Computed values

[DFT-PBE] rock-salt CaS (space group Fm-3m): bulk elastic modulus = 57 GPa [expt.: bulk modulus 64 GPa]
[PET-OMAD-S (machine-learned potential)] SrRh2P2 (space group I4/mmm): volume = 18 Å^3/atom
[PET-OMat-S (machine-learned potential)] Ru2RhAg (space group P3m1): C44 = 60.60 GPa, Hill-averaged Poisson ratio = 0.296, speed of sound (longitudinal, polycrystalline) = 5.253 km/s, polycrystalline shear wave velocity = 2.825 km/s, elastic-constant Debye temperature T_D = 382.6 K
[DFT-PBEsol] SiGe (space group P-6m2), +3.6% biaxial strain in the (0001) plane: isotropic shear modulus μ (Hill approximation) = 50.15 GPa, polycrystalline Young's modulus (Hill) = 117.9 GPa, C11 = 128.5 GPa, C12 = 24.44 GPa, C13 = 19.21 GPa, C33 = 165.4 GPa
[DFT-PBEsol] MoW2 (space group I4/mmm): DOS near E_F (about ±0.2 eV) = 0.507 states/eV per atom, Fermi velocity averaged over the Fermi surface = 7.309 10⁵ m/s, isotropic shear modulus μ (Hill approximation) = 146.4 GPa, polycrystalline Young's modulus (Hill) = 379.7 GPa, C11 = 529.2 GPa, C12 = 203.8 GPa
[AM05] MgZn2Te3 (space group I-4m2): calculated smallest direct gap = 1.536 eV
[DFT-PBEsol] Ru2RhNi (space group P3m1): DOS near E_F (about ±0.2 eV) = 1.185 states/eV per atom, Fermi velocity averaged over the Fermi surface = 3.406 10⁵ m/s, isotropic shear modulus μ (Hill approximation) = 134.7 GPa, polycrystalline Young's modulus (Hill) = 350.7 GPa, C11 = 513.5 GPa, C12 = 195.6 GPa
[revPBE+D3(BJ)] RbO3I (space group R3m): E_f = -0.9 eV per atom
[DFT-PBE] C11b TaNi2, +2% uniaxial strain along [110]: DOS near E_F (about ±0.2 eV) = 0.433 states/eV per atom, Fermi velocity averaged over the Fermi surface = 4.198 10⁵ m/s
[DFT-PBEsol] LuAuSn (space group P6_3mc) (remark: doubtful): resistivity ρ at 300 K = 34 μΩ·cm
[DFT-r2SCAN] B3As2N (space group P3m1): volume = 11 Å^3/atom
[DFT-PBEsol] beta-PdCu, +1% uniaxial strain along [110]: volume = 13 Å^3/atom [expt.: unstrained PdCu (Pm-3m): volume 13.34 Å³/atom (diffraction)]
[DFT-r2SCAN] W2MoN3 (space group P-6m2) (remark: without LO-TO splitting): top zone-centre optical mode = 503 cm-1
[GW (G0W0 from PBE)] KSnSb (space group P63mc): calculated E_gap = 0.7 eV [expt.: band gap 0.54 eV (powder, diffuse reflectance)]
[revPBE] nickeline (NiAs) (space group P63/mmc), +2% biaxial strain in the (0001) plane: DOS near E_F (about ±0.2 eV) = 0.702 states/eV per atom, Fermi velocity averaged over the Fermi surface = 4.829 10⁵ m/s, elastic strain energy = 6.755 meV per atom, average in-plane normal stress (+ tensile, − compressive) = 3.581 GPa
[DFT-PBEsol] blue gold (AuIn2): bulk elastic modulus = 72 GPa
[DFT-PBEsol] SbAl3As4 (space group P-43m): lowest zone-centre optic mode frequency (negative when imaginary) = 33.03 cm-1
[PET-OMAD-S (machine-learned potential)] CaCu5-type LaCu5 (space group P6/mmm): isotropic shear modulus μ (Hill approximation) = 31.25 GPa, polycrystalline Young's modulus (Hill) = 84.82 GPa, C11 = 138.0 GPa, C12 = 76.59 GPa, C13 = 76.11 GPa, C33 = 157.7 GPa
[DFT-r2SCAN] TaVWC2 (space group R3m): C33 = 491.8 GPa, C44 = 161.2 GPa, ħω_p (directional average) = 5.684 eV, unscreened plasma energy in the basal plane = 5.162 eV, unscreened plasma frequency along c = 6.605 eV, ρ_0λ averaged over transport directions = 7.906 10⁻¹⁶ Ω m²
[GW (G0W0 from PBE)] B2AsSb (space group P-4m2), +2.4% biaxial strain in the (001) plane: calculated E_gap = 1.0 eV
[DFT-PBEsol] RhCuAl2 (space group P3m1), on the lattice of AgCuAl2: nearest-neighbor distance averaged over all atoms = 2.556 angstrom, average nearest-neighbor distance at the 12-coordinate Rh site = 2.729 angstrom
[DFT-PBEsol] rutile GeO2 (space group P42/mnm), at 6 GPa: calculated smallest direct gap = 1.874 eV [expt.: GeO2 (rutile, P42/mnm) at ambient pressure: band gap 4.68 eV]
[PET-OMat-S (machine-learned potential)] ReC2 (space group P6_3/mmc): volume = 10 Å^3/atom
[GLLB-SC] ScAlN2 (space group P4/mmm), -1% uniaxial strain along [110]: direction-averaged hole mass m_h (harmonic mean) = 0.437 m0
[PW91] rock-salt TiN (space group Fm-3m): DOS near E_F (about ±0.2 eV) = 0.409 states/eV per atom, Fermi velocity averaged over the Fermi surface = 7.223 10⁵ m/s, ħω_p (directional average) = 7.842 eV, ρ_0λ averaged over transport directions = 5.958 10⁻¹⁶ Ω m² [expt.: plasma energy 7 eV]
[DFT-PBEsol] LiNbO2 (space group P63/mmc), +1.5% biaxial strain in the (0001) plane: cell parameter a = 2.935 angstrom, c = 10.34 angstrom, ρ = 5.679 g/cm^3, nearest-neighbor distance averaged over all atoms = 2.127 angstrom, minimum first-shell distance around Nb = 2.138 angstrom, maximum distance from Nb to its first-shell neighbors = 2.138 angstrom [expt.: unstrained LiNbO2 (P63/mmc): a = 2.9, c = 10.46 Å (experimental value quoted from earlier work)]
[DFT (LDA)] Ru2PtNi (space group P-6m2): E_f = 0.2 eV per atom
[DFT-r2SCAN] WTa2 (space group P-3m1): volume = 17 Å^3/atom
[DFT (LDA)] Na2LiRh3O6 (space group C2/m) (remark: doubtful: it includes the strain energy of another functional's geometry): E_f = -1.4 eV per atom
[DFT-r2SCAN] PdNiSn2 (space group P-3m1): DOS near E_F (about ±0.2 eV) = 0.472 states/eV per atom, Fermi velocity averaged over the Fermi surface = 7.752 10⁵ m/s, isotropic shear modulus μ (Hill approximation) = 43.20 GPa, polycrystalline Young's modulus (Hill) = 115.8 GPa, C11 = 158.2 GPa, C12 = 107.6 GPa
[DFT-PBEsol] α-hafnium (remark: doubtful): resistivity ρ at 300 K = 30 μΩ·cm [expt.: resistivity 30.6 μΩ cm (bulk)]
[MACE-MPA-0 (machine-learned potential)] Ti2IrAl (space group P4/mmm) (remark: doubtful: it relaxed to a cell whose proportions differ from the given one's by over 8%): C11 = 120.2 GPa, C12 = 165.2 GPa, C13 = 122.4 GPa, C33 = 145.8 GPa, C44 = 82.49 GPa